Calculated properties

r²SCAN gives fresnoite (Ba2TiSi2O8) a computed bandgap energy of 4.39 eV.
the study of a defect (r²SCAN, against HSE06's band edges) gives the point defect Fe_i in YTa3N6 in No. 11 a defect formation energy E_f (EF at midgap, most favorable chemical potentials) of 1.24 eV and an interstitial E_f at EF = Eg/2 (elemental chemical potential) of 0.94 eV.
r²SCAN gives Cu2Te2Se in No. 2 an average volume per atom of 24.4 Å³/atom.
DD-r²SCANH with spin-orbit coupling gives Cd2TeSe in No. 115 a computed bandgap energy of 1.43 eV.
r²SCAN+rVV10 gives Bi5Ru2O12 in No. 12 an enthalpy of formation of -1.28 eV/atom.
HSE gives MgZnSi2P4 in No. 82 a valence band complexity factor Nv*K* from HSE06 of 1.0, a minimum effective mass of holes over all directions at the HSE06 level of 0.43 m₀, a largest principal hole effective mass (HSE06) of 0.58 m₀, a minimum same-k energy spacing between the topmost valence band and the next near the valence band maximum in HSE06 of 0.09 eV, an assured HSE06 complexity factor for holes of 1.0 and an assured hole density-of-states effective mass (HSE06) of 0.52 m₀.
r²SCAN predicts that a (131)-oriented surface of PmIrSi2 in No. 63 has an E_surf of 1.47 J m-2.
GGA-PBEsol gives zinc-blende InSb an elastic shear modulus of 21 GPa and an E of 54 GPa. As measured, InSb (F-43m) has a shear modulus of 22.1 GPa (isotropic average of measured elastic constants) and a Young's modulus of 61.9 GPa (zincblende, isotropic polycrystal average).
PBE0 predicts that Ba7Ca(O2)8 in Cm has a magnetic moment per atom of 0.00 μB/atom.
r²SCAN gives a dilute Rh impurity in W15Mo16Rh in No. 216 a dopant solution energy of 0.70 eV, a dopant solution enthalpy ΔH_sol at the solid solubility limit of 1.10 eV, a volume change per dopant atom of -1.8 Å³ and a dopant–vacancy binding energy of 0.54 eV.
r²SCAN gives InOsO4 in No. 13 a theoretical density of 8.65 g/cm³ and a crystal binding energy relative to isolated atoms of 5.03 eV/atom.
r²SCAN predicts that D022 HfGa3 in No. 139 has an average volume per atom of 16.8 Å³/atom. As measured, it has a volume of 17.01 Å³/atom (diffraction).
HSE06+D3 predicts that Li2SrSnTe4 in No. 121 has a magnetic moment per atom of 0.00 μB/atom.
HSE06, as a correction to r²SCAN+rVV10 gives a (010)-oriented surface of Li3AlGeO5 in No. 33 an IP_HSE06 of 7.59 eV and a HSE06 electron affinity of 1.50 eV.
r²SCANh gives Y4Bi8Ta3NbO28 in P2/m an enthalpy of formation of -2.44 eV/atom.
r²SCAN+rVV10 predicts that PbS3 in No. 11 has a theoretical density of 4.95 g/cm³, an energy above the lowest-energy combination of other phases of 84 meV per atom and a crystal binding energy relative to isolated atoms of 3.33 eV/atom.